[HSE06+D3(BJ)] C8H9NOTe [P-1], at p = 1.5 GPa (remark: doubtful): effective mass of electrons = 2.52 mₑ
[DFT (LDA)] LaCoSi [P4/nmm]: DOS within ~0.2 eV of E_F = 0.519 states/eV per atom, DOS spin polarization near E_F = 32.49 %, largest on-site spin moment = 0.374 μ_B
[PET-OMat-S (machine-learned potential)] CuZnGaSe3 [Cc]: compression modulus = 58 GPa
[DFT-HSE06] Au8Zn2In [C2/m]: calculated band gap = 0.00 eV
[LAK] Sr2TeSe2 [I4/mmm], at p = 2 GPa: effective mass of electrons = 0.34 mₑ
[SevenNet-l3i5 (machine-learned potential)] W5Si3 [I4/mcm], ε_biax = +1.6% in the (110) plane, all other strains zero: total energy per atom referenced to zero strain = 13.09 meV atom⁻¹, avg. in-plane stress (+ = tension) = 8.577 GPa
[DFT-HSE06] ordered Zr0.5Ti0.5O2 [I-4m2]: calculated band gap = 3.80 eV [experiment: Zr0.5Ti0.5O2 (alloy, Pbcn): band gap 3.65 eV (diffuse reflectance at room temperature)]
[AM05] Ag4Al [R-3m]: DOS within ~0.2 eV of E_F = 0.283 states/eV per atom
[DFT-HSE06] Sn4SeS3 [Pm], -1.2% biaxial strain in the (010) plane: longest Se bond length in the first coordination shell = 3.274 Å
[DFT-PBEsol] La2Si2O7 [C2/m] (remark: doubtful): directional harmonic mean hole mass ⟨1/m_h*⟩⁻¹ = 1.270 mₑ
[DFT-PBEsol] Mg2AgH5 [Cmcm] (remark: without LO-TO splitting): highest optical phonon frequency at Γ = 1763 cm^-1
[DFT-PBEsol] WCo3Ni4 [I4/mmm]: cell volume per atom = 10.9 Å^3/atom